DFT results

formula, space group, case, theory, remark, work function φ [eV], experiment
Si₂CGe, R3m, "(112̄0) surface plane, 6.6 Å film", DFT (PBE), -, 4.49, -
FeCoNi, I4mm, "(100) surface plane, 6.1 Å film", r2SCAN meta-GGA, -, 4.29, -
RuPdSi₄, R3̄m, "(112̄0) surface plane, 8.1 Å film", DFT (PBE), -, 4.62, -
RuRhGa2, Fm-3m, "(110) surface, 10.6 Å film", DFT (PBE), -, 4.54, -
V₃Si₄As₂, C222, "(001) surface plane, 19.3 Å film", DFT (PBEsol), -, 4.36, -
La₂Sb, I4/mmm, "(100) surface plane, 9.3 Å film", r2SCAN meta-GGA, -, 2.81, -
SrAgCoAs₂, P4/nmm, "(100) surface plane, 8.7 Å film", DFT (PBE), -, 3.79, -
Ag, -, "(111) surface plane, 21.1 Å film", DFT (PBE), -, 4.44, "work function = 4.72 eV (fcc, (111) face, photoelectric measurement)"
TiWRu₂, P4/mmm, "(110) surface plane, 12.5 Å film", DFT (PBEsol), -, 4.62, -
TaSiC2, P63mc, "(11-20) surface, 4.8 Å film", DFT (PBE), -, 3.99, -
B1 ScP, -, "(110) surface plane, 9.3 Å film", DFT-LDA, -, 4.56, -
Hf₂Ga, I4/mcm, "(101) surface plane, 10.4 Å film", DFT (PBEsol), -, 3.78, -
omega-Zr, P6/mmm, "(0001) surface plane, 5.2 Å film", DFT (PBEsol), -, 3.85, "Zr (phase not stated): work function = 4.1 eV (polycrystal, Richardson value with fitted prefactor, thermionic emission)"
ordered Hf₀.₅Zr₀.₅N, P4/mmm, "(110) surface plane, 6.8 Å film", DFT (PBEsol), -, 2.30, -
NiSe, P4/nmm, "sheet, 4 layers", PBE+D3(BJ), -, 4.85, -
Ta₃CN₂, Amm2, "(010) surface plane, 18.3 Å film", WC, -, 4.28, -
NbWS4, Cm, "sheet, 1 layer", PBE+D3(BJ), -, 5.84, -
Fe₃Ni₂, -, "thin (0001)-oriented layer, about 8 Å thick ({111} on the underlying cubic axes), with Ru for the outermost Fe", DFT (PBE), -, 3.98, -
HfS₂, -, "Br dopant on a S site in a sheet, 1 in 24", DFT (PBEsol), doubtful, 5.09, -
ε-Au₃In, -, "(100) surface plane, 4.7 Å film", DFT (PBE), -, 4.62, -
Ga3AsSb2, I-4m2, "(100) surface, 6.3 Å film", DFT (PBEsol), doubtful, 4.61, -
CoNiCu₂, Pmmm, "(110) surface plane, 6.1 Å film", DFT (PBEsol), -, 5.05, -
hexagonal LiZnSb, -, "(101̄0) surface plane, 3.9 Å film", SCAN, -, 4.29, -
NbSSe, P3̄m1, "two-dimensional (2D) nanosheet, 2 layers", DFT (PBEsol), -, 5.75, -
HfC, -, "(001) film, about 14 Å thick, with Zr for the outermost Hf", DFT (PBEsol), -, 4.03, -
MoAlB MAB phase, Cmcm, "(001) surface, 9.3 Å film", r2SCAN+rVV10, -, 4.44, -
LiTiO₂, -, "thin (001)-oriented layer, about 8 Å thick, with Fe for the outermost Ti", DFT (PBEsol), -, 3.57, -
Ir₂Co₃, Immm, "(001) surface plane, 6.5 Å film", BLYP, -, 4.04, -
GeCrTe₃, -, "neutral Cr-site vacancy in a sheet, 30-atom cell", DFT (PBEsol), -, 5.06, -
HfNI, -, "S dopant on an I site in a sheet, 1 in 8", DFT (PBE), doubtful, 5.19, -
FeB₂, Pnma, "(100) surface plane, 9.6 Å film", vdW-DF-cx, -, 5.38, -
hcp Hf, P63/mmc, "(10-10) surface, 13.7 Å film", r2SCAN meta-GGA, -, 3.92, Hf (P63/mmc): work function = 3.6 eV (thermionic)